Compound; Symmetry; observed; Method; Result
ErSi; Cmcm; a = 4.19, b = 10.35, c = 3.78 Å (diffraction, on the paper's own axes); DFT-PBE; "lattice constant a 4.231 Å; lattice constant b 10.436 Å"
spinel FeV₂O₄; -; a = 8.47 Å (spinel); vdW-DF-cx; lattice constant a 8.323 Å
hexagonal MnPtGa; P63/mmc; a = 4.331, c = 5.574 Å (300 K, neutron powder diffraction); revTPSS; "lattice constant a 4.298 Å; lattice constant c 5.423 Å"
CsSmGeSe4; P212121; a = 6.707, b = 7.067, c = 18.334 Å (298 K, diffraction, on the paper's own axes); r²SCAN+rVV10; "lattice constant a 6.713 Å; lattice constant b 7.075 Å; lattice constant c 18.255 Å"
Sc5Ge3; P63/mcm; a = 7.94, c = 5.88 Å (hexagonal); DFT (LDA); "lattice constant a 7.795 Å; lattice constant c 5.751 Å"
Rh; -; a = 3.804 Å (fcc); BEEF-vdW; lattice constant a 3.853 Å
monoclinic K₂Sn₂S₅; C2/c; -; optB86b-vdW; "lattice constant a 11.079 Å; lattice constant b 7.714 Å; lattice constant c 11.642 Å; cell angle β 108.00 degrees"
Ba2YCu3O7; Pmmm; a = 3.814, b = 3.881, c = 11.639 Å (diffraction, on the paper's own axes); B3LYP; "lattice constant a 3.864 Å; lattice constant b 3.894 Å; lattice constant c 12.011 Å"
orthorhombic PbVO₂(SeO₃)F; Pbca; a = 8.147, b = 13.026, c = 9.812 Å (293 K, diffraction, on the paper's own axes); optB86b-vdW; "lattice constant a 8.151 Å; lattice constant b 12.955 Å; lattice constant c 9.830 Å"
Heusler Pd₂HfIn; -; a = 6.53 Å (L2_1 Heusler, polycrystal, powder XRD); optB88-vdW; lattice constant a 6.580 Å
tetragonal LaAu₂Ge₂; I4/mmm; a = 4.422, c = 10.45 Å (ThCr2Si2-type tetragonal, 300 K, powder XRD); hybrid DFT (HSE06); "lattice constant a 4.483 Å; lattice constant c 10.413 Å"
hexagonal Laves phase ScFe₂; P6₃/mmc; a = 4.974, c = 8.135 Å (300 K, powder XRD); vdW-DF3-opt2; "lattice constant a 4.847 Å; lattice constant c 7.961 Å"
orthorhombic HgCl₂; Pnma; a = 12.776, b = 5.986, c = 4.333 Å (on the paper's own axes); r²SCAN-L; "lattice constant a 12.913 Å; lattice constant b 6.031 Å; lattice constant c 4.348 Å"
monoclinic LiV₃O₈; P2₁/m; -; rVV10; "lattice constant a 6.654 Å; lattice constant b 3.581 Å; lattice constant c 11.845 Å; cell angle β 104.16 degrees"
α-CaF₂; -; a = 5.463 Å (fluorite type); SCAN; lattice constant a 5.415 Å
orthorhombic KV₂O₄(IO₃)₃; Ima2; a = 14.136, b = 10.201, c = 8.064 Å (293 K, diffraction, on the paper's own axes); revPBE+D3; "lattice constant a 13.876 Å; lattice constant b 10.330 Å; lattice constant c 7.982 Å"